Simulation summary

PET-OMat-S (machine-learned potential) run on YRu2RhSi2 (space group Cmmm, no. 65), +2.25% [100]/[001] shear strain finished: energy relative to the unstrained structure = 2.775 meV/atom, shear stress τ = 2.434 GPa
GGA-PBE run on LaNiGeSi (space group Pnma, no. 62) finished: maximum local spin moment = 0.000 μB
vdW-DF run on CoPd (space group P4/mmm, no. 123), ε_biax = +1% in the (001) plane finished: mean density of states in a window of roughly ±0.2 eV centred on EF = 1.309 states/eV per atom, average electron speed at the Fermi level = 3.106 10⁵ m/s, spin polarisation near the Fermi level = -80.76 %, maximum local spin moment = 1.860 μB [measured: unstrained CoPd (alloy, Fm-3m): ordered moment = 2 μB (for Co, neutron diffuse scattering)]
HSE06@PBE run on Ga2Al3P2As3 (space group Imm2, no. 44), ε_biax = -3% in the (100) plane finished: calculated minimum direct band gap = 1.903 eV
GGA-PBE run on PtNi3Al4 (space group Pm, no. 6) finished: mean density of states in a window of roughly ±0.2 eV centred on EF = 0.354 states/eV per atom
revPBE run on WTiSe3Te, sheet, -1.5% biaxial strain in its plane (remark: doubtful) finished: WF = 5.3 eV
GGA-PBE run on Cd4MgTe5 (space group Imm2, no. 44) finished: hole eff. mass (directional harmonic avg.) = 0.222 m0
PET-MAD-S 1.6 (machine-learned potential) run on fluorite-type CuAl2 (space group Fm-3m, no. 225) finished: E_form = -0.2 eV per atom [measured: CuAl2 (I4/mcm): formation enthalpy = -9.75 kcal/mol, or -0.141 eV/atom (298 K)]
GGA-PBEsol run on Zr3NiSi4 (space group Pm) finished: mean density of states in a window of roughly ±0.2 eV centred on EF = 0.533 states/eV per atom
GGA-PBE run on RuCoIr2Si8 (space group P2/m, no. 10), under uniaxial strain of -3% in the [010] direction finished: mean density of states in a window of roughly ±0.4 eV centred on EF = 0.422 states/eV per atom, energy relative to the unstrained structure = 2.317 meV/atom, longitudinal stress in uniaxial tension (+) or compression (−) = -1.750 GPa
optB88-vdW run on K3Sb2Cl9 (space group P321, no. 150), +3% biaxial strain parallel to (0001), zero out-of-plane strain finished: hole eff. mass (directional harmonic avg.) = 0.854 m0
GGA-PBEsol run on InAlPSb (space group P-4m2), -3% uniaxial strain along [100] finished: c = 12.20 Å, calculated density = 4.583 g/cc, average nearest-neighbour interatomic distance = 2.526 Å, shortest bond length from Al to its first coordination sphere = 2.428 Å, longest center-to-vertex distance in the Al coordination polyhedron = 2.631 Å, average lateral strain = 0.878 %